First-principles data

1. gallium vanadate (space group No. 30): HSE06 calculated smallest direct gap 3.656 eV
2. hexagonal close-packed argon: optB86b-vdW calculated smallest direct gap 8.513 eV [observed: Ar (Fm-3m): band gap 14.2 eV (exciton series limit in absorption and reflection)]
3. Sr<sub>2</sub>SnI<sub>6</sub> (strontium tin iodide) (space group No. 166): r2SCAN+rVV10 calculated smallest direct gap 2.361 eV
4. PbGeAs2 (space group I-42d): r2SCAN+rVV10 (remark: doubtful: the gap is so narrow that the bands may be crossed or inverted) calculated smallest direct gap 0.051 eV
5. Bi<sub>3</sub>GaS<sub>3</sub>Te<sub>3</sub> (space group No. 6): HSE06 calculated smallest direct gap 1.228 eV
6. Sc2LiAgTe4 (space group Ima2): MS2 calculated smallest direct gap 0.614 eV
7. LaYCu2O4 (space group P-3m1): DSH calculated smallest direct gap 4.849 eV
8. C<sub>4</sub>H<sub>9</sub>N (space group No. 14), +4.5% shear strain between [100] and [010]: HSE06+D3 (remark: doubtful: the cell may not be fully relaxed) calculated smallest direct gap 5.613 eV, hole mass (harmonic mean over directions) 3.334 m_e
9. C<sub>6</sub>H<sub>8</sub>N<sub>2</sub>O<sub>2</sub>S (space group No. 14): HISS calculated smallest direct gap 4.474 eV
10. Zr<sub>3</sub>Pt<sub>2</sub>Se<sub>10</sub> (zirconium platinum selenide) (space group No. 12): sX-LDA calculated smallest direct gap 0.798 eV
11. C<sub>18</sub>H<sub>14</sub>O<sub>2</sub>Se<sub>2</sub> (space group No. 2), +0.75% biaxial strain in the (010) plane: rVV10 calculated smallest direct gap 0.964 eV
12. C2N4O4S3 (space group C2/c), -3% biaxial strain in the (001) plane: TM calculated smallest direct gap 1.892 eV
13. Ga<sub>2</sub>GeO<sub>5</sub> (space group No. 58), at 5 GPa: HSE06 calculated smallest direct gap 4.598 eV
14. Sc2Si4O11 (space group P-1), +1.6% uniaxial strain along [100], other dimensions held: GW (G₀W₀@HSE06) calculated smallest direct gap 7.699 eV
15. hafnium nitride iodide (space group No. 129), on the lattice of UNI: rev-vdW-DF2+SOC calculated smallest direct gap 1.553 eV
16. AlGaS<sub>2</sub>Se (space group No. 36): DD-r2SCANH calculated smallest direct gap 3.777 eV
17. SnPSe (space group No. 52), -3% biaxial strain in the (001) plane: LDA calculated smallest direct gap 1.488 eV
18. orthorhombic lanthanum tantalate, +1.5% shear strain between [001] and [100]: mBJ calculated smallest direct gap 4.580 eV
19. Rb<sub>2</sub>SrSn<sub>2</sub>Te<sub>4</sub> (rubidium strontium tin telluride) (space group No. 12): r²SCAN calculated smallest direct gap 0.914 eV
20. GaAlAs<sub>2</sub> (gallium aluminum arsenide) (space group No. 115), +3.6% shear strain between [100] and [001]: AM05 calculated smallest direct gap 0.933 eV
21. Pb<sub>4</sub>Sn<sub>3</sub>S<sub>6</sub>Se (space group No. 8), +2% uniaxial strain along [010]: AM05 calculated smallest direct gap 0.235 eV
22. Ga4N2PAs (space group Pmm2): HSE06+D3(BJ) (remark: doubtful) calculated smallest direct gap 0.276 eV
23. Rb<sub>2</sub>TlBr<sub>3</sub> (rubidium thallium bromide) (space group No. 71), on the lattice of K2TlBr3: RS-DDH calculated smallest direct gap 5.465 eV
24. K<sub>2</sub>NaAg<sub>3</sub>C<sub>6</sub> (potassium sodium silver carbide) (space group No. 12): r²SCAN calculated smallest direct gap 2.498 eV
25. SnMgSe2 (space group Pmmn): DSH calculated smallest direct gap 1.418 eV, median energy of the optical transitions 3.152 eV
26. NiSe<sub>5</sub>SF<sub>2</sub> (space group No. 1): evGW@r2SCAN (remark: doubtful: the step to a band edge, which was taken from another method's bands, may not hold here) calculated smallest direct gap 2.488 eV
27. Ga<sub>2</sub>AlB<sub>2</sub>N<sub>5</sub> (space group No. 160), at 9 GPa: vdW-DF3-opt2 calculated smallest direct gap 3.468 eV
28. HfTi3O8 (space group Immm), +1.6% uniaxial strain along [100], other dimensions held: HSE06 calculated smallest direct gap 3.727 eV, hole mass (harmonic mean over directions) 2.048 m_e, energy relative to the unstrained cell 4.435 meV/atom, uniaxial stress, positive in tension 8.050 GPa
29. B4P2AsSb (space group P3m1): HSE06 calculated smallest direct gap 1.736 eV, median energy of the optical transitions 6.371 eV
30. ZnN<sub>6</sub> (zinc nitride) (space group No. 5): r²SCAN calculated smallest direct gap 3.898 eV
31. AuTaCl6 (space group R-3): r²SCAN calculated smallest direct gap 1.414 eV
32. Cs4MgAs2 (space group R-3m): mBEEF calculated smallest direct gap 1.137 eV